First-principles data

CuZr₂ (I4/mcm, #140)
functional: r²SCAN
density: 7.17 g/cm³
cohesive energy: 5.20 eV/atom
states at Fermi level: 1.302 per eV per atom

Tm2PdAs (P21/m)
functional: r²SCAN
remark: 4f moments left out
magnetic moment: 0.00 μB/atom

Sc₂O₃ (scandium sesquioxide) (R-3, #148), spin polarization neglected
functional: r2SCAN+rVV10
formation energy: -3.88 eV/atom
experiment: Sc2O3 (Ia-3): formation enthalpy = -1908 kJ/mol (298 K, Kubaschewski thermochemical tables)

GaY₅Se₅ (C2/m, #12)
functional: r²SCAN
volume: 26.6 Å³/atom

Ba2Mg6Sn3 (P-62m)
functional: r²SCAN
shear modulus: 27 GPa
Young's modulus: 65 GPa

(131) Sc₆GeTe₅ surface (C2/m, #12)
functional: r²SCAN
surface energy: 0.48 J/m2

BiRbCl₄ (P2/c, #13)
functional: r2SCAN+rVV10
magnetic moment: 0.00 μB/atom

Ta₁₂RuBi₃O₃₆ (P1, #1)
functional: r²SCAN
density: 8.71 g/cm³
energy above competing phases: 61 meV/atom
cohesive energy: 6.77 eV/atom

Ca7ZnIn16O32 (P-43m)
functional: r2SCANh
theoretical band gap with spin-orbit coupling: 3.38 eV
density: 5.73 g/cm³
energy above competing phases: 18 meV/atom

ScSr₂SbO₆ (P2₁/c, #14)
functional: r²SCAN
elongation of the equilibrium shape: 1.01
flatness of the equilibrium shape: 1.03
share of the equilibrium shape on its main form of face: 30 %
mean surface energy of the equilibrium shape: 1.403 J/m²
formation energy of a 5 nm particle: -2.817 eV per atom
sphericity of the equilibrium shape: 0.93

CuSm₂As₃O (Pnma, #62)
functional: r²SCAN
bulk modulus: 91 GPa

Zr2Se (Pnnm)
functional: r²SCAN
volume: 20.3 Å³/atom
experiment: volume = 19.98 Å³/atom (diffraction)

PtNiF₆ (R-3, #148)
functional: r2SCAN+rVV10
density: 6.62 g/cm³
energy above competing phases: -88 meV/atom
cohesive energy: 3.90 eV/atom
experiment: density = 6.35 g/cm³ (LiSbF6 type, powder)

IrHf (P2₁/m, #11)
functional: r²SCAN
density: 17.45 g/cm³
energy above competing phases: 50 meV/atom
cohesive energy: 7.75 eV/atom
states at Fermi level: 0.42 per eV per atom

Tl3PbBi (C2/m)
functional: r2SCAN+rVV10
bulk modulus: 35 GPa

PdNa₂S₂ (Cmc2₁, #36)
functional: optB86b-vdW
theoretical band gap: 0.95 eV

GaFe₆B₂ (Immm, #71), S in an interstitial position
functional: r²SCAN
binding energy of one added S atom: -2.34 eV
volume that one added S atom takes up: 20.0 Å³
change of the cell's net moment with one S atom added: 1.21 μB

Be₄CdTe₅ (I-4m2, #119)
functional: the study of doping limits (r2SCAN, against HSE06's band edges)
n-type doping limit below the conduction-band bottom: 1.03 eV
p-type doping limit above the valence-band top: -0.78 eV

CeSiO (R-3m, #166)
functional: r²SCAN
bulk modulus: 79 GPa

Pb₃Te₂Br₂ (R-3m, #166)
functional: r2SCAN+rVV10
density: 7.10 g/cm³
energy above competing phases: 31 meV/atom
cohesive energy: 3.17 eV/atom

Pd₃CoSi₈ (Pm-3m, #221)
functional: GGA-PBEsol
volume: 14.9 Å³/atom

paramontroseite VO2 (Pnma), (101) surface
functional: the study of adsorption in HSE06+D4 (starting from r2SCAN's structures)
adsorption energy of OH by HSE06+D4: 0.11 eV

alpha-diarsenic triselenide, Se-site P
functional: r2SCAN+rVV10, against HSE06's band edges
defect's donor level, below the conduction-band bottom: 1.16 eV
defect's acceptor level, above the valence-band top: 0.84 eV
defect's deepest level, from the nearer band edge: 0.84 eV
peak of the defect's emission: 0.64 eV
defect's classical barrier to capture: 0.18 eV

Na3SbSe3 (P213)
functional: G0W0 with the Bethe-Salpeter equation (from r2SCAN)
energy of the lowest direct exciton by G0W0 and the Bethe-Salpeter equation: 2.87 eV
theoretical binding energy of the exciton that the optical gap counts: 0.51 eV